spinel dilithium molybdate
functional: LAK
CBM effective mass: 2.48 m_0

monoclinic C₂₂H₈NiO₆S₁₂ (P2₁/c, No. 14)
functional: r2SCAN+D3(BJ)
remark: without LO-TO splitting
highest optical phonon frequency at Γ: 3240 cm⁻¹

Ti2ZrSiGe5 (C2)
functional: PET-OMAD-S (machine-learned potential)
V/N: 16 Å3/atom

Ag3BrI2 (Imm2)
functional: LDA
speed of sound (shear waves, polycrystal): 0.843 km s⁻¹
Debye temperature ΘD from the average sound velocity: 91.00 K

orthorhombic HfNb₃Pt₈ (Immm, No. 71)
functional: LAK
N(E) within ~0.4 eV of EF: 0.347 states/eV per atom

orthorhombic SrMnNiGe₂ (F222, No. 22), F222 ordering
functional: HSE06
net magnetization: 0.9 μB/atom

rhombohedral CdInSbSe (R3m, No. 160)
functional: WC
formation energy: -0.3 eV per atom

rhombohedral Ru₂AgCu₄ (R3m, No. 160)
functional: GGA-PBEsol
V/N: 13 Å3/atom

orthorhombic Y₃Ir₃Sn (Cmcm, No. 63)
functional: r²SCAN
formation energy: -0.9 eV per atom

CSe2 (Cmce), at 1 GPa
functional: PET-OMat-S+D3(BJ) (machine-learned potential)
V/N: 26 Å3/atom

Lu2S3 (Pnma)
functional: rev-vdW-DF2
V/N: 20 Å3/atom

Pd2Se3 (R-3m)
functional: rVV10
V/N: 20 Å3/atom

trigonal Co₆PtGe₄ (P3m1, No. 156), ε_biax = +3% in the (0001) plane, all other strains zero
functional: r²SCAN
N(E) within ~0.4 eV of EF: 0.698 states/eV per atom
degree of spin polarisation around EF: -43.65 %
largest local spin magnetic moment μ_spin: 2.002 μB

orthorhombic Mo₃Co₃Ag₂ (Pmm2, No. 25)
functional: HSE06
remark: doubtful
formation energy: 0.5 eV per atom

Hf5ZrSe3 (R3)
functional: GGA-PBEsol
C33: 227.2 GPa
C44: 90.20 GPa
νH: 0.320
vL (polycrystal): 4.172 km s⁻¹
speed of sound (shear waves, polycrystal): 2.147 km s⁻¹
Debye temperature ΘD from the average sound velocity: 261.5 K

CsCrTe2 (R3m), +1% biaxial strain in the (0001) plane, other dimensions held
functional: r²SCAN
net magnetization: 0.8 μB/atom

y-YDS, +0.5% isotropic strain within the (010) plane
functional: r²SCAN
cell parameter a: 5.067 Å
b: 8.041 Å
lattice parameter c: 7.380 Å
ρ: 4.039 g/cm3
average nearest-neighbor distance: 1.727 Å
shortest O–X distance (X in the first shell): 1.608 Å
experiment: Y2Si2O7 (P21/m): a = 5.036, b = 8.065, c = 7.327 Å (single crystal, single-crystal X-ray diffraction, on the paper's own axes); unstrained Y2Si2O7 (keiviite, monoclinic, thortveitite group, C2/m): density 4.05 g/cm³

orthorhombic germanium(II) sulfide (Pnma, No. 62), +1.8% [010]/[001] shear strain
functional: HSE06
theoretical Eg^dir: 1.724 eV
50th-percentile optical transition energy: 4.923 eV
experiment: unstrained GeS (Pnma): smallest direct gap 1.6 eV (single crystal, room-temperature absorption)

hexagonal SrIr₂In₉ (P6/mmm, No. 191), -1.2% isotropic strain within the (112̄0) plane
functional: MACE-MPA-0 (machine-learned potential)
V/N: 25 Å3/atom

monoclinic PbRuO₃ (P2₁/m, No. 11), at p = 2 GPa
functional: LDA
theoretical bandgap: 0.4 eV

orthorhombic Sc₄LaZn (Pmma, No. 51)
functional: GGA-PBEsol
formation energy: 0.0 eV per atom

rhombohedral ordered LaMo₀.₅W₀.₅N₃ (R3, No. 146), at the lattice parameters of Lu₂MoWN₆
functional: r²SCAN
theoretical Eg^dir: 1.425 eV

TiAl3-type Pd3In (I4/mmm), -3% biaxial strain in the (001) plane
functional: MS-B86bl
N(E) within ~0.2 eV of EF: 0.570 states/eV per atom
average Fermi velocity: 5.245 10⁵ m/s
E(ε) − E(0): 11.68 meV/atom
mean in-plane stress σ∥ (positive = tensile): -3.692 GPa

orthorhombic Zr₂FeCo₂ (Immm, No. 71)
functional: r²SCAN
remark: doubtful: it includes the strain energy of another functional's geometry
formation energy: -0.2 eV per atom